Simulation summary

trigonal MoWSSe₃ [P3m1]; PBE+D3(BJ); atomic volume 19.2 A^3/atom
rock-salt BaS [Fm-3m]; r²SCAN; atomic volume 33.1 A^3/atom [measured: volume = 32.58 Å³/atom (diffraction)]
hexagonal SnO₂ [P6₃/mmc]; r²SCAN; atomic volume 28.8 A^3/atom [measured: SnO2 (P42/mnm): volume = 11.92 Å³/atom (diffraction)]
SnGeSi4N8 [Pm], +1% biaxial strain in the (001) plane; MACE-MPA-0 (machine-learned potential); atomic volume 12.1 A^3/atom
NbMo3N4 [C2/m], -1% biaxial strain in the (010) plane; PET-MAD-S 1.6 (machine-learned potential); atomic volume 10.1 A^3/atom
ZrGe2SiO8 [Pmmm]; rigid-ion Morse (force field); atomic volume 10.1 A^3/atom
monoclinic PdSe₂O₅ [C2/c], -1% biaxial strain in the (010) plane; rev-vdW-DF2; atomic volume 14.3 A^3/atom [measured: unstrained PdSe2O5 (C2/c): volume = 14.49 Å³/atom (193 K, diffraction)]
Al3B3N4Sb2 [Cm]; PET-OMAD-S (machine-learned potential); atomic volume 13.7 A^3/atom